Simulation summary

We ran PET-MAD-S 1.6 (machine-learned potential) on MoZnN2 (P6_3mc, No. 186) ((10-10) plane strained biaxially by +1%) and found that its minimum optical phonon frequency ω_min at the Γ point (imaginary modes negative) is 60.18 cm-1.
We ran r2SCAN on Cd2La (P6/mmm, No. 191) and found that its density of states within about 0.4 eV of the Fermi energy is 0.724 states/eV per atom.
When IrTaHf2 (P4/mmm, No. 123) is calculated with PBEsol (remark: without LO-TO splitting), the highest optical phonon frequency at Γ is 174 cm-1.
We ran PET-OMat-S (machine-learned potential) on In2GeS (R-3m, No. 166) and found that its isotropic shear modulus μ (Hill approximation) is 19.51 GPa, its Young's modulus (Voigt–Reuss–Hill average) is 52.00 GPa, its second-order elastic constant C11 is 75.81 GPa, its second-order elastic constant C12 is 42.90 GPa, its second-order elastic constant C13 is 34.34 GPa and its second-order elastic constant C33 is 90.95 GPa.
When InGeO3 (P-31m, No. 162) is calculated with rVV10 (remark: doubtful), the phonon thermal conductivity along the c-axis at room temperature is 13.30 W m⁻¹ K⁻¹.
When Co2SrAs2 (I4/mmm, No. 139) is calculated with PET-OMat-S (machine-learned potential), the formation energy is -0.61 eV atom⁻¹.
We ran HSE06 on Mg2Zn3SSe4 (R3m) and found that its calculated energy band gap is 2.64 eV.
When GaNb2P (R-3m, No. 166) (keeping the Zr2GaP lattice) is calculated with PBEsol, the density of states within about 0.2 eV of the Fermi energy is 0.675 states/eV per atom, the average electron speed at the Fermi level is 3.681 10⁵ m/s, the directionally averaged bare plasma frequency is 4.129 eV, the intraband plasma energy for polarisation parallel to the basal plane is 4.078 eV, the c-axis Drude plasma frequency is 4.229 eV and the orientation-averaged ρλ product is 11.74 10⁻¹⁶ Ω m².
When Hg3CdS4 (P-43m, No. 215) (keeping the MgHg3S4 lattice) is calculated with PBEsol, the minimum optical phonon frequency ω_min at the Γ point (imaginary modes negative) is 19.23 cm-1.
We ran r2SCAN on Zr2CuSn (P4/mmm) (on the lattice of Ti2CuSn) and found that its c-axis resistivity–mean free path product is 12.53 10⁻¹⁶ Ω m².
We ran r2SCAN on Al4Mg (I4/m, No. 87) and found that its density of states within about 0.2 eV of the Fermi energy is 0.395 states/eV per atom, its directionally averaged bare plasma frequency is 10.28 eV, its intraband plasma energy for polarisation parallel to the basal plane is 10.09 eV, its c-axis Drude plasma frequency is 10.66 eV, its orientation-averaged ρλ product is 6.565 10⁻¹⁶ Ω m² and its basal-plane ρλ is 6.742 10⁻¹⁶ Ω m².
We ran HSE12s on AlIn3NSb3 (Amm2, No. 38) and found that its calculated energy band gap is 0.00 eV.
When Cd3Mg2S3Te2 (R3m, No. 160) (uniaxial strain ∥ [11-20]: +1.6%) is calculated with HSE06, the minimum optical phonon frequency ω_min at the Γ point (imaginary modes negative) is 26.33 cm-1.
When V3CN2 (Amm2, No. 38) is calculated with r2SCAN, the volume is 9.4 Å^3/atom.
When Ca2Ge (Fm-3m) (-0.75% biaxial strain in the (001) plane) is calculated with PET-OMat-S (machine-learned potential), the volume is 30.8 Å^3/atom. Experimentally, unstrained Ca2Ge (P63mc) has a volume of 31.39 Å³/atom (diffraction).
We ran PBEsol on GaPd2AgSr (I-4m2, No. 119) and found that its density of states within about 0.2 eV of the Fermi energy is 0.421 states/eV per atom, its isotropic shear modulus μ (Hill approximation) is 15.47 GPa, its Young's modulus (Voigt–Reuss–Hill average) is 43.63 GPa, its second-order elastic constant C11 is 92.82 GPa, its second-order elastic constant C12 is 63.17 GPa and its second-order elastic constant C13 is 82.77 GPa.
We ran PBEsol on TiGeO4 (Cmmm) (+1.5% uniaxial strain along [001]) and found that its energy relative to the unstrained structure is 2.686 meV per atom and its uniaxial stress (tension positive) is 5.896 GPa.
When ScAlSn (Cmcm) is calculated with HSE06 (remark: without LO-TO splitting), the highest optical phonon frequency at Γ is 298 cm-1.
We ran PET-OMAD-S (machine-learned potential) on KGaSe2 (C2/c) (+2.4% biaxial strain in the (001) plane, other dimensions held) and found that its energy relative to the unstrained structure is 2.845 meV per atom and its mean in-plane stress (negative in compression) is 0.601 GPa.
When Zn2MgSeTe2 (Imm2, No. 44) is calculated with r2SCAN, the volume is 28.0 Å^3/atom.
When Al3RhMg3Si2 (P-62m, No. 189) is calculated with PET-OMat-S (machine-learned potential), the compression modulus is 83 GPa.
When Al3Cu2Ta (P4/mmm, No. 123) (keeping the TaCu2Zn3 lattice) is calculated with HSE06, the density of states within about 0.2 eV of the Fermi energy is 0.280 states/eV per atom.
We ran LDA+SOC on Mg4NbO5 (I4/m) and found that its calculated energy band gap is 0.00 eV.
When Cu7Te (Fm-3m, No. 225) is calculated with PET-MAD-S 1.6 (machine-learned potential) (remark: without LO-TO splitting), the highest optical phonon frequency at Γ is 229 cm-1.
We ran HSE12 on LuYCs2S4 (P-3m1, No. 164) and found that its calculated energy band gap is 3.42 eV.
We ran AM05 on Ba2P2O7 (C2/m, No. 12) (remark: without LO-TO splitting) and found that its highest optical phonon frequency at Γ is 1055 cm-1.
When Mo2Si3C5 (R3m, No. 160) is calculated with PBEsol (remark: without LO-TO splitting), the highest optical phonon frequency at Γ is 828 cm-1.
When ZnHgMg2S4 (P3m1, No. 156) is calculated with r2SCAN (remark: without LO-TO splitting), the highest optical phonon frequency at Γ is 385 cm-1.
We ran r²SCAN+rVV10 on Ta2O5 (Cmmm) (+3.6% biaxial strain in the (100) plane) and found that its energy relative to the unstrained structure is 52.64 meV per atom and its mean in-plane stress (negative in compression) is 16.01 GPa.
When ScZr2MgN (P4/mmm) is calculated with PBEsol, the volume is 17.9 Å^3/atom.
We ran PET-MAD-S 1.6 (machine-learned potential) on Li2PdBa (R-3m, No. 166) (remark: without LO-TO splitting) and found that its highest optical phonon frequency at Γ is 392 cm-1.
When K3F2Cl (P-3m1, No. 164) is calculated with PBEsol, the minimum optical phonon frequency ω_min at the Γ point (imaginary modes negative) is 82.36 cm-1, the direction-averaged optical dielectric constant is 2.203, the orientationally averaged refractive index in the long-wavelength limit is 1.484 and the refractive index difference n_e − n_o is -0.005.